With MACE-MPA-0+D3(BJ) (machine-learned potential), we obtain for tetragonal Ge2CO2 in I-4m2, No. 119 a volume of 12.4 Å³/atom.
With LDA, we obtain for orthorhombic WSi in Cmmm, No. 65 a volume of 14.0 Å³/atom.
With GFN1-xTB (tight binding), we obtain for orthorhombic ordered AlP0.25As0.75 in Pmm2, No. 25 a volume of 21.6 Å³/atom.
With PBEsol, we obtain for tetragonal WAs in I41md, No. 109 a volume of 16.0 Å³/atom.
With MACE-MPA-0 (machine-learned potential), we obtain for orthorhombic Zn3PSb in Pmm2, No. 25 (+2.4% biaxial strain in the (001) plane) a volume of 22.2 Å³/atom.
With PBEsol, we obtain for Ni3Cu4 in I4/mmm (at 12 GPa) a volume of 10.3 Å³/atom.
Calculations on monoclinic Hg2BaSi2Se7 in Pc, No. 7 (+3% biaxial strain in the (001) plane) with PBEsol yield a volume of 29.8 Å³/atom.
Calculations on monoclinic elemental selenium (Se) in C2/m, No. 12 (at 4.5 GPa) with PET-OMat-S (machine-learned potential) (remark: doubtful: it relaxed to a cell whose proportions differ from the given one's by over 8%) yield a volume of 21.8 Å³/atom. In experiments on Se (P21/c) at ambient pressure, the volume is 29.81 Å³/atom (299 K, diffraction).
With rev-vdW-DF2, we obtain for hexagonal ReTiS4 in P-6m2, No. 187 a volume of 18.3 Å³/atom.
With r²SCAN, we obtain for hexagonal PtRu5 in P-6m2, No. 187 (+0.75% biaxial strain in the (0001) plane) a volume of 14.0 Å³/atom.
Calculations on BC8 carbon with PBE yield a volume of 5.6 Å³/atom. When C (Fd-3m) is measured, the volume is 5.67 Å³/atom (303 K, diffraction).
Calculations on Nb2GeSn in P3m1 with PET-OMat-S (machine-learned potential) yield a volume of 21.0 Å³/atom.
With PBE, we obtain for hexagonal HfSrLi2Ge2 in P-62m, No. 189 (-2.4% uniaxial strain along [11-20]) a volume of 20.2 Å³/atom.
Calculations on tetragonal Zn2BNbAs4 in I-4, No. 82 with PET-MAD-S 1.6 (machine-learned potential) yield a volume of 20.7 Å³/atom.
With PBE, we obtain for tetragonal Fe3Ru3Sc2C2 in P-4m2, No. 115 a volume of 12.5 Å³/atom.
Calculations on cubic SnTiSr2O6 in Fm-3m, No. 225 (+2% biaxial strain in the (001) plane) with SevenNet-l3i5 (machine-learned potential) yield a volume of 13.4 Å³/atom.
With PET-OMAD-S (machine-learned potential), we obtain for CoMoGe2 in P21 a volume of 13.7 Å³/atom.
With Stillinger-Weber (force field), we obtain for CdZn5S6 in P3m1 (+3% biaxial strain in the (0001) plane) a volume of 21.2 Å³/atom.
With PBE+U, we obtain for tetragonal MnYF6 in P42/mcm, No. 132 a volume of 12.4 Å³/atom.
With PBE, we obtain for trigonal Sc2InN3 in P-3m1, No. 164 a volume of 12.0 Å³/atom.
Calculations on hexagonal MoTaB4 in P-6m2, No. 187 with PET-OMat-S (machine-learned potential) yield a volume of 9.5 Å³/atom.
Calculations on monoclinic Na4SiCS6 in C2, No. 5 with PET-OMat-S+D3(BJ) (machine-learned potential) yield a volume of 21.0 Å³/atom.
Calculations on MgAl2 in Fmmm with PBE+D3(BJ) yield a volume of 17.7 Å³/atom.
Calculations on orthorhombic ordered Ga0.75Al0.25As in Amm2, No. 38 (-4.5% uniaxial strain along [001]) with GFN1-xTB (tight binding) yield a volume of 23.1 Å³/atom.